{"compound": "Ca₂RuRhGe₂", "space_group": "P4̄m2, no. 115", "method": "PET-OMat-S (machine-learned potential)", "remark": "without LO-TO splitting", "highest-frequency Γ mode without LO–TO splitting [cm^-1]": 242}
{"compound": "Rh₂CuGa", "space_group": "Fm3̄m, no. 225", "method": "HSE06", "remark": "without LO-TO splitting", "highest-frequency Γ mode without LO–TO splitting [cm^-1]": 236}
{"compound": "In2SnBi2", "space_group": "C2/m", "system": "-0.5% biaxial strain in the (100) plane", "method": "PET-MAD-S 1.6 (machine-learned potential)", "remark": "doubtful: it relaxed to a cell whose proportions differ from the given one's by over 8%; without LO-TO splitting", "highest-frequency Γ mode without LO–TO splitting [cm^-1]": 140}
{"compound": "TiS₂", "space_group": "P2₁/c, no. 14", "method": "PBEsol", "remark": "without LO-TO splitting", "highest-frequency Γ mode without LO–TO splitting [cm^-1]": 420}
{"compound": "Pt₄ZnGa₃Ge₄", "space_group": "P4̄3m, no. 215", "method": "r²SCAN", "remark": "without LO-TO splitting", "highest-frequency Γ mode without LO–TO splitting [cm^-1]": 198}
{"compound": "RhAsSe", "space_group": "P213", "method": "PET-OMAD-S (machine-learned potential)", "remark": "without LO-TO splitting", "highest-frequency Γ mode without LO–TO splitting [cm^-1]": 264}
{"compound": "rock salt ZnO", "system": "+1% uniaxial strain along [001], other dimensions held", "method": "rigid-ion Morse (force field)", "remark": "without LO-TO splitting", "highest-frequency Γ mode without LO–TO splitting [cm^-1]": 332, "measured": "unstrained ZnO (P63mc): highest zone-centre phonon = 551.7 cm⁻¹ (single crystal, 10 K, inelastic neutron scattering)"}
{"compound": "SrLa₂S₂F₄", "space_group": "I4/mmm, no. 139", "method": "PET-MAD-S 1.6 (machine-learned potential)", "remark": "without LO-TO splitting", "highest-frequency Γ mode without LO–TO splitting [cm^-1]": 373}
{"compound": "ZnHOF", "space_group": "Pmn2₁, no. 31", "method": "PBEsol", "remark": "without LO-TO splitting", "highest-frequency Γ mode without LO–TO splitting [cm^-1]": 3255}
{"compound": "La₂NiO₂", "space_group": "I4/mmm, no. 139", "method": "HSE06", "remark": "without LO-TO splitting", "highest-frequency Γ mode without LO–TO splitting [cm^-1]": 302}
{"compound": "Cs₄BaSr₃Bi₄", "space_group": "I4̄2m, no. 121", "method": "PET-OMat-S (machine-learned potential)", "remark": "without LO-TO splitting", "highest-frequency Γ mode without LO–TO splitting [cm^-1]": 125}
{"compound": "TaPt₂", "space_group": "Cmcm, no. 63", "system": "+1.5% shear strain between [001] and [100]", "method": "HSE06", "remark": "without LO-TO splitting", "highest-frequency Γ mode without LO–TO splitting [cm^-1]": 185}
{"compound": "MoRu7", "space_group": "Cmm2", "method": "PBEsol", "remark": "without LO-TO splitting", "highest-frequency Γ mode without LO–TO splitting [cm^-1]": 258}
{"compound": "BaSiO3", "space_group": "P212121", "method": "PBEsol", "remark": "without LO-TO splitting", "highest-frequency Γ mode without LO–TO splitting [cm^-1]": 1007}
{"compound": "ZrSnPt₃Se₁₀", "space_group": "P3m1, no. 156", "system": "at 3 GPa", "method": "rVV10", "remark": "without LO-TO splitting", "highest-frequency Γ mode without LO–TO splitting [cm^-1]": 247}
{"compound": "ScWO₄", "space_group": "Cmmm, no. 65", "method": "PBEsol", "remark": "without LO-TO splitting", "highest-frequency Γ mode without LO–TO splitting [cm^-1]": 817}